DFT results

* orthorhombic Ti2MoGe2Si4(001) surface in C222, #21, film 13.1 angstroms in thickness: HSE (remark: doubtful: it includes the strain energy of another functional's geometry) E_surf 2.28 J m-2
* SiBiTe3 in P-31m, sheet, 1 layer: HSE06+D3 theoretical lowest direct band-gap energy E_dir 2.316 eV, direction-averaged hole mass mh (harmonic mean) 0.766 m₀; vs expt.: bulk SiBiTe3 (R-3): band gap 0.25 eV (infrared absorption edge)
* tetragonal Ti5RuFe4(110) surface in P4/mmm, #123, film 4.2 angstroms in thickness: GGA-PBEsol ⟨dNN⟩ 2.365 Å, film thickness measured between the outermost atomic centers 2.083 Å, separation of the closest pair of atoms 2.340 Å
* La2PtSe in P63/mmc: vdW-DF2 density of states within about 0.2 eV of the Fermi energy 0.508 states/eV per atom
* rhombohedral CaMgP2Se6 in R3, #146, atomically thin sheet, 4 monolayers: vdW-DF-cx ionization energy 6.21 eV
* hexagonal Hf4GaSnN2(11-20) surface in P-6m2, #187, film 8.0 angstroms in thickness: GGA-PBEsol work function φ 3.51 eV
* Ti2Co2Pd in P4/mbm, (101) surface, 5.3 Å film: HSE work function φ 3.79 eV
* tetragonal Ag12CuIn3 in P4/mmm, #123, neutral native indium interstitial (In(i)), 32-atom supercell, referenced to the pure elements: SevenNet-0 (machine-learned potential) ΔEf 2.56 eV
* monoclinic Ta3WMo in C2/m, #12: GGA-PBEsol Debye temperature from elastic constants 289.4 K
* orthorhombic Sr2AuIn7 in Cmm2, #35, europium incorporated on the strontium sublattice (EuSr) (next to 16 In), site fraction 1/6: r²SCAN density of states within about 0.4 eV of the Fermi energy 0.361 states/eV per atom, spin polarization near EF 21.57 %, M_tot per cell 6.968 μ_B, maximum local spin moment 7.009 μ_B
* hexagonal AuCu3 in P63/mmc, #194, manganese incorporated on the copper sublattice (MnCu), site fraction 1/18: r²SCAN (remark: doubtful) density of states within about 0.4 eV of the Fermi energy 0.327 states/eV per atom
* ordered Cd0.5Hg0.5Te, (001) thin film, slab thickness of about 12 Å, surface indexed in the ordered cell: GGA-PBEsol theoretical lowest direct band-gap energy E_dir 0.845 eV
* orthorhombic Mg4As2N in Fmmm, #69: PET-OMAD-S (machine-learned potential) average volume per atom 16.9 Å^3/atom
* tetragonal ThRh4B4 in P42/nmc, #137: HSE density of states within about 0.4 eV of the Fermi energy 0.295 states/eV per atom
* rhombohedral K2MgC2O6 in R-3m, #166, gallium incorporated on the magnesium sublattice (GaMg), site fraction 1/4: r²SCAN M_tot per cell 1 μ_B, maximum local spin moment 0.360 μ_B
* Y2GaSnGe in P21/m: r²SCAN density of states within about 0.4 eV of the Fermi energy 0.471 states/eV per atom
* rhombohedral ordered K2.5Li0.5Sb in R-3m, #166, zinc incorporated on the lithium sublattice (ZnLi), site fraction 1/4: r²SCAN length of lattice vector a 6.012 Å, cell parameter along the c axis 29.13 Å, average nearest-neighbor distance at the 2-coordinate dopant site 2.526 Å, atomic volume change ΔΩ/Ω0 0.347 %
* orthorhombic Fe2Co3Pt3 in Pmmm, #47, copper incorporated on the iron sublattice (CuFe), site fraction 1/8: r²SCAN (remark: doubtful) ΔE_sub 0.77 eV
* beta-Al2TiO5 in Cmcm, Cd substituting for Al, 1 in 12: r²SCAN ΔE_sub 7.91 eV
* Mg4NbPd5 in P4/mmm: r²SCAN density of states within about 0.4 eV of the Fermi energy 0.393 states/eV per atom
* Y3NiSn5 in P-62m, (10-10) surface, 19.9 Å film: GGA-PBEsol density of states within about 0.2 eV of the Fermi energy 0.561 states/eV per atom
* orthorhombic TiRuSi(010) surface in Pnma, #62, film 3.9 angstroms in thickness: r2SCAN+D3(BJ)+SOC work function φ 4.34 eV
* monoclinic CuNiO2(100) surface in C2/m, #12, film 12.1 angstroms in thickness: LDA work function φ 5.15 eV
* monoclinic Ca2MnFe3C4 in C2, #5: GGA-PBEsol average distance from Fe to its 4 nearest neighbors 1.916 Å, average distance from Mn to its 4 nearest neighbors 1.898 Å